{"formula": "AgS2", "sg": "Cc", "case": "Cl substituting for S (site 3 of 4), 1 in 32", "xc": "r²SCAN", "unit-cell parameter a [Å]": 6.389, "lattice parameter b [Å]": 11.22, "lattice parameter c [Å]": 7.809, "mean distance between the dopant and the closest atom [Å]": 2.525, "atomic volume change ΔΩ/Ω_0 [%]": 0.539}
{"formula": "CsCl-type ZnSc", "xc": "r2SCAN+D3(BJ)-ATM", "volume [Å^3/atom]": 18.2, "experimental value": "volume = 18.80 Å³/atom (diffraction)"}
{"formula": "PdCr₃", "sg": "Pm3̄n", "xc": "r²SCAN", "remark": "doubtful: the cells may be in different spin or electronic states, so their differences needn't come from the stated change", "density of states within about 0.4 eV of the Fermi energy [states/eV per atom]": 1.327}
{"formula": "Al₂Ni₂PtCoMn₂", "sg": "P4̄m2", "xc": "GGA-PBEsol", "unit-cell parameter a [Å]": 3.875, "lattice parameter c [Å]": 6.506}
{"formula": "Cu₃SrSi₂", "sg": "P6₃/mmc", "case": "(101̄0) facet, 10.4 Å thick film", "xc": "HISS", "density of states within about 0.2 eV of the Fermi energy [states/eV per atom]": 0.243}
{"formula": "CuNi₄Se₈", "sg": "F4̄3m", "case": "(0 0 1) facet, 14.8 Å thick film", "xc": "HSE12", "remark": "doubtful: it includes the strain energy of another functional's geometry", "surface energy γ [J/m^2]": 0.27}
{"formula": "Ir₆Ti₆Zr₅Y", "sg": "P1̄", "case": "dopants on nearby sites", "xc": "vdW-DF2", "remark": "doubtful: it includes the strain energy of another functional's geometry", "defect–defect interaction energy (negative if attractive) [eV]": -0.068}
{"formula": "CoMn₅PdFe₂", "sg": "Cm", "xc": "GGA-PBEsol", "remark": "doubtful", "mean separation ⟨d⟩ between manganese and its 12 closest neighbors [Å]": 2.496, "mean separation ⟨d⟩ between cobalt and its 12 closest neighbors [Å]": 2.480}
{"formula": "PtLaBN", "sg": "P4/nmm", "xc": "PET-OMAD-S (machine-learned potential)", "volume [Å^3/atom]": 14.4}
{"formula": "ZnNi₂Y", "sg": "Pmma", "case": "(0 0 1) facet, 19.6 Å thick film", "xc": "SG4", "computed band gap E_g [eV]": 0.00}
{"formula": "vysotskite (PdS)", "sg": "P42/m", "case": "N substituting for S, 1 in 16", "xc": "HSE", "computed max. energy gap near E_F [eV]": 0.392, "computed E_LUMO − E_HOMO [eV]": 0.000, "experimental value": "undoped PdS (P42/m): optical gap = 1.6 eV (at an unstated temperature)"}
{"formula": "wurtzite ZnS", "sg": "P63mc", "case": "Ag substituting for Zn, 1 in 18", "xc": "r²SCAN", "unit-cell parameter a [Å]": 3.812, "lattice parameter c [Å]": 6.278, "mean dopant-site bond length (CN = 4) [Å]": 2.477, "atomic volume change ΔΩ/Ω_0 [%]": 0.849}
{"formula": "PdSr₂", "sg": "I4/mcm", "case": "(1 0 0) facet, 7.4 Å thick film", "xc": "HISS", "density of states within about 0.2 eV of the Fermi energy [states/eV per atom]": 0.403}
{"formula": "zircon VLuO₄", "case": "W-on-Lu substitution, 16.7% W-doped", "xc": "r²SCAN", "unit-cell parameter a [Å]": 6.943, "lattice parameter c [Å]": 6.217, "mean dopant-site bond length (CN = 8) [Å]": 2.109, "atomic volume change ΔΩ/Ω_0 [%]": -2.045}
{"formula": "AuRh₂Y₄", "sg": "R3̄m", "case": "(101̄1) facet, 8.2 Å thick film", "xc": "r2SCAN+SOC", "density of states within about 0.2 eV of the Fermi energy [states/eV per atom]": 0.888}
{"formula": "In₃Cu₂Au₃Pd", "sg": "P6̄2m", "case": "(101̄0) facet, 13.2 Å thick film", "xc": "r2SCAN+SOC", "remark": "doubtful", "density of states within about 0.2 eV of the Fermi energy [states/eV per atom]": 0.311}
{"formula": "ZnCdO₂", "sg": "P2", "xc": "r²SCAN", "unit-cell parameter a [Å]": 4.907, "lattice parameter b [Å]": 4.851, "lattice parameter c [Å]": 7.454}
{"formula": "YSrF₅", "sg": "C2/c", "case": "Cd-on-Y substitution, 1 out of 4", "xc": "HLE16", "total magnetization of the cell [μB]": 0.997, "highest spin moment of any atom [μB]": 0.469}
{"formula": "Ba2Al4Si3Ge", "sg": "P-4m2", "case": "neutral Al vacancy (site 1 of 3), 30-atom cell", "xc": "r²SCAN", "mean radial shift ⟨Δr⟩ of the defect's first neighbours (negative if inward) [Å]": 0.150, "max. displacement of host atoms [Å]": 0.158}
{"formula": "CrGdO₄", "case": "(110) thin film, ~10 Å thick, outermost O replaced by S", "xc": "GGA-PBEsol", "mean nearest-neighbor separation [Å]": 1.860, "vertical distance between the top and bottom atoms [Å]": 10.46, "separation between a replacement atom and the closest atom in the rest of the thin film [Å]": 2.070}
{"formula": "Au₄HfSc", "sg": "P4/mmm", "xc": "GGA-PBEsol", "frequency of the lowest Γ-point optical mode (negative values denote imaginary frequencies) [1/cm]": 64.55}
{"formula": "CdMgS₂", "sg": "P4̄m2", "case": "neutral Cd-site vacancy, calculated in a cell of 32 atoms", "xc": "GGA-PBEsol", "total magnetization of the cell [μB]": 2, "highest spin moment of any atom [μB]": 0.266}
{"formula": "PdTi", "sg": "P4/mmm", "case": "(1 1 0) facet, 21.7 Å thick film", "xc": "HSE", "computed band gap E_g [eV]": 0.00}
{"formula": "Hf2ZrTaS8", "sg": "C2/m", "case": "neutral Zr-on-Hf antisite, 36-atom cell", "xc": "HSE06+D3(BJ)", "density of states within about 0.4 eV of the Fermi energy [states/eV per atom]": 0.272}
{"formula": "K₂RbP", "sg": "Fm3̄m", "case": "Bi-on-P substitution, 1 out of 8", "xc": "rMS-RPBEl", "energy of substitution [eV]": -0.57}
{"formula": "AgPd₂Hf", "sg": "P4/mmm", "case": "neutral Ag-site vacancy, 32-atom cell, chemical potentials of the pure elements", "xc": "r2SCAN+D3(BJ)-ATM+SOC", "remark": "doubtful: it includes the strain energy of another functional's geometry", "energy of formation [eV]": 1.18}
{"formula": "Sn₆CuAu₃Ni₂", "sg": "P3̄1m", "case": "Li-on-Au substitution (next to 2 Ni and 6 Sn), 1 out of 9", "xc": "r2SCAN+SOC", "density of states within about 0.4 eV of the Fermi energy [states/eV per atom]": 0.376}
{"formula": "C", "sg": "Fd-3m", "case": "Ni substituting for C, 1 in 54", "xc": "r²SCAN", "energy of substitution [eV]": 7.58}
{"formula": "PdBaO₃", "sg": "C2/m", "case": "(1 1 0) facet, 9.7 Å thick film", "xc": "SOGGA", "remark": "doubtful: it includes the strain energy of another functional's geometry", "surface energy γ [J/m^2]": 0.48}
{"formula": "GeSiS₃", "sg": "P2₁/c", "case": "two-dimensional (2D) nanosheet, layer count 1", "xc": "HSE", "computed band gap E_g [eV]": 3.33}
{"formula": "Sn₂GaNiAg₂La₃", "sg": "Amm2", "xc": "r²SCAN", "computed band gap E_g [eV]": 0.00}
{"formula": "Bi₄Ga₄CdS", "sg": "Cm", "xc": "GGA-PBEsol", "computed E_LUMO − E_HOMO [eV]": 0.000}